DFT results

ThTiGeO6 (No. 149)
functional: HSE
calculated least direct gap: 4.91 eV
density: 6.80 g/cm³
energy above competing phases: 52 meV/atom

Ba3TiTc2O9 (P-3m1)
functional: r2SCAN linear response, Monte Carlo
Néel temperature by linear response: 489 K

hexagonal strontium manganite (No. 194)
functional: HSE
largest atomic moment: 2.53 μB
magnetisation: 0.00 T
lead of parallel spins over the best other order: -78 meV per magnetic atom
expt.: SrMnO3 (Pm-3m): ordered moment = 2.6 μB (for Mn, 77 K, neutron diffraction)

C14 ScMn2 (No. 194), spin-unpolarized
functional: r²SCAN
volume: 14 Å³ per atom

Cs2FeF6 (No. 139)
functional: r2SCAN+U
formation energy: -2.7 eV per atom

Na2CuF4 (No. 14)
functional: r²SCAN
net magnetic moment: 0.1 μB per atom

SrCaPb (No. 216)
functional: HSE06 with spin-orbit coupling
spin splitting at the conduction edge in HSE06: 1 meV
Rashba coefficient of the conduction edge in HSE06: 0.10 eV Å
share of the conduction edge's spins on one axis in HSE06: 50 %
overall share of the conduction edge's spins on one axis in HSE06: 33 %

NaLa2TaO6 (No. 87)
functional: r²SCAN
volume: 13 Å³ per atom

Hf2NiIrH2 (No. 2)
functional: r²SCAN
density: 13.94 g/cm³
energy above competing phases: 63 meV/atom
cohesive energy: 5.47 eV/atom
states at Fermi level: 0.33 per eV per atom

La2RhO4 (No. 64)
functional: r²SCAN
remark: the magnetic order is undecided
net magnetic moment: 0.1 μB per atom

Mn2FeOF5 (Cm)
functional: r2SCAN+rVV10
density: 4.40 g/cm³
energy above competing phases: 54 meV/atom
cohesive energy: 4.73 eV/atom

Hf3Co4Si4 (No. 71), spin-unpolarized
functional: r²SCAN
shear modulus: 120 GPa
Young's modulus: 299 GPa

Co(OH)3 (P1)
functional: r2SCAN+U+rVV10
volume: 7 Å³ per atom

Zn2Os(CN)6 (No. 162)
functional: r²SCAN
net magnetic moment: 0.0 μB per atom

RbAlAs2S5 (No. 5)
functional: HSE
calculated least direct gap: 3.48 eV

Mn2TiO5 (Cmc21)
functional: r2SCAN+U
net magnetic moment: 1.0 μB per atom

Li2MgF4 (P4122)
functional: HSE
calculated band gap: 10.2 eV

Cs2SnAs2O6 (P-3m1)
functional: r2SCAN+rVV10
net magnetic moment: 0.0 μB per atom

ZnCN2 (R-3m)
functional: r2SCAN+rVV10
shear modulus: 31 GPa
Young's modulus: 86 GPa

Ba2FeTiO6 (No. 47)
functional: r2SCAN+U
formation energy: -2.8 eV per atom

Rb2MgSiS4 (No. 70)
functional: HSE
calculated band gap: 4.5 eV

CsFeS2 (No. 71)
functional: r²SCAN
volume: 30 Å³ per atom
expt.: volume = 28.79 Å³/atom (diffraction)

Li5PO (No. 12)
functional: r2SCAN+rVV10
net magnetic moment: 0.0 μB per atom

CsCuF4 (P4/mmm)
functional: r²SCAN
density: 4.79 g/cm³
cohesive energy: 3.55 eV/atom

FeRhAs4 (No. 10)
functional: r²SCAN
lead of parallel spins with both orders on one structure: -20.5 meV per magnetic atom
change of the lead of parallel spins for each 1% more volume: -4.11 meV per magnetic atom
size of the moments with parallel spins over that in the opposed order: 0.93
excess volume of parallel spins over the opposed order: -0.50 %

YMoN2I2 (No. 11)
functional: r2SCAN+D4
formation energy: -1.0 eV per atom

Rb4CuAuC4 (No. 166)
functional: HSE
net magnetic moment: 0.0 μB per atom

KVCl3 (No. 2)
functional: r2SCAN+U
largest atomic moment: 2.45 μB
magnetisation: 0.00 T
lead of parallel spins over the best other order: -98 meV per magnetic atom

Bi2GeTe4 (No. 166)
functional: HSE06 with spin-orbit coupling
narrowing of HSE06's band gap by spin-orbit coupling: 1.00 eV

MoBO3 (R-3c)
functional: r²SCAN
density: 5.13 g/cm³
cohesive energy: 6.23 eV/atom

KBa2GdO4 (I-42m)
functional: r²SCAN
density: 5.94 g/cm³
energy above competing phases: 300 meV/atom
cohesive energy: 5.08 eV/atom

Al3BC (No. 62)
functional: r²SCAN
volume: 12 Å³ per atom